DFT results

- NaMnAs in P4/nmm: PBEsol unit-cell edge length a 4.028 Å, unit cell dimension c 7.029 Å, mass density 4.451 g/cm³, mean NN distance 2.664 Å; vs experimental value: a = 4.213, c = 7.096 Å (high-resolution X-ray diffraction), density 4.09 g/cm³ (Cu2Sb type, measured density)
- Hf₄ZrSe₁₀, 2D sheet: r2SCAN unit-cell edge length a 3.780 Å, cell parameter along the b axis 32.68 Å, mean NN distance 2.670 Å, thickness d from the bottommost to the topmost atom 3.116 Å, shortest bond length from Hf to its first coordination sphere 2.668 Å, maximum first-shell bond length around hafnium 2.673 Å
- MoSi2-type Au₂Al: r2SCAN unit-cell edge length a 3.334 Å, mass density 14.24 g/cm³, mean NN distance 2.730 Å
- ZrMoN2 in R-3m, +1.5% biaxial strain in the (10-10) plane: PBE unit-cell edge length a 3.171 Å, unit cell dimension c 15.26 Å, mass density 7.944 g/cm³, mean NN distance 2.227 Å, shortest bond length from Zr to its first coordination sphere 2.235 Å, maximum first-shell bond length around zirconium 2.255 Å